Q: What does HSE06 give for ScHfRh$_2$ intermetallic (Fm$\bar{3}$m, No. 225)?
A: The calculated band-gap energy is 0.00 eV.

Task: estimate the r²SCAN result for IrAg$_5$ intermetallic (Cmmm, No. 65).
Answer: minimum optical phonon frequency ω$_{min}$ at the Γ point (imaginary modes negative) 95.17 cm⁻¹

Q: What does B1WC give for LiInSb (lithium indium antimonide) (P$\bar{3}$m1, No. 164)?
A: The calculated band-gap energy is 0.45 eV.

Task: estimate the G0W0+BSE result for BeH$_2$ (beryllium hydride) (I$\bar{4}$2d, No. 122) (-2.4% axial strain in the [100] direction).
Answer: lowest direct exciton binding energy 0.856 eV, optical gap (lowest bright exciton) 7.989 eV and index of refraction at 589 nm (excitons included) 1.805
Measurements on unstrained BeH2 (phase not stated) find a refractive index of 1.648 (at 589 nm).

Q: What does HSEsol give for Ti$_2$Mo$_2$Ru intermetallic (I4/mmm, No. 139)?
A: The calculated band-gap energy is 0.00 eV.

Q: What does LDA give for tetragonal PbTiO3 (P4mm) (remark: doubtful: it relaxed to a cell whose proportions differ from the given one's by over 8%)?
A: The cell volume per atom is 12.1 Å³ per atom.
Measurements on it find a volume of 12.67 Å³/atom (158 K, diffraction).

Task: estimate the r2SCAN+SOC result for WAu$_5$ intermetallic (Cmmm, No. 65).
Answer: calculated band-gap energy 0.00 eV

Task: estimate the r²SCAN result for TaIr2Cu (I4/mmm).
Answer: cell volume per atom 14.4 Å³ per atom

Q: What does r²SCAN give for LaY$_2$CuO$_6$ (lanthanum yttrium copper oxide) (Pm, No. 6)?
A: The average ε$_∞$ is 5.253 and the n$_∞$ (orientational average) is 2.292.

Q: What does MACE-MPA-0+D3(BJ) (machine-learned potential) give for Rb$_2$K$_2$Sr$_3$CaAs$_4$ (Fmm2, No. 42)?
A: The G$_{VRH}$ is 8.73 GPa, the VRH Young's modulus is 23.10 GPa, the Poisson's ratio (Voigt–Reuss–Hill average) is 0.323, the v$_L$ (polycrystal) is 3.170 km s⁻¹, the speed of sound (shear waves, polycrystal) is 1.620 km s⁻¹ and the θ$_D$ from elastic constants is 164.5 K.

Task: estimate the PBEsol result for HgTl$_2$ClF (I$\bar{4}$m2, No. 119).
Answer: cell volume per atom 29.0 Å³ per atom

Q: What does G0W0+BSE give for YHBrI (P63mc) (at 3 GPa)?
A: The index of refraction at 589 nm (excitons included) is 2.382.

Q: What does r²SCAN give for Y$_3$AlN (yttrium aluminum nitride) (Pm$\bar{3}$m, No. 221) (-0.8% isotropic strain within the (111) plane)?
A: The phonon-limited in-plane resistivity ρ$_{ab}$ at 300 K is 24.68 uOhm cm, the ρ$_{ph}$(300 K) along c is 24.88 uOhm cm, the e-ph coupling constant is 0.220 and the electronic mean free path ℓ at 300 K is 9.319 nm.

Task: estimate the HSE12s result for ScGe$_2$ (scandium germanide) (Cmcm, No. 63) (under biaxial strain of +2% in the (001) plane, other dimensions fixed) (remark: without LO-TO splitting).
Answer: highest Γ-point phonon frequency 265 cm⁻¹

Q: What does BEEF-vdW give for Rb$_4$MgP$_2$ (rubidium magnesium phosphide) (R$\bar{3}$m, No. 166)?
A: The cell volume per atom is 42.9 Å³ per atom.

Task: estimate the LDA result for rhombohedral Sb (R$\bar{3}$m, No. 166) (+1% isotropic strain within the (11$\bar{2}$0) plane).
Answer: cell volume per atom 30.1 Å³ per atom
When unstrained Sb (R-3m) is measured, the volume is 30.14 Å³/atom (diffraction).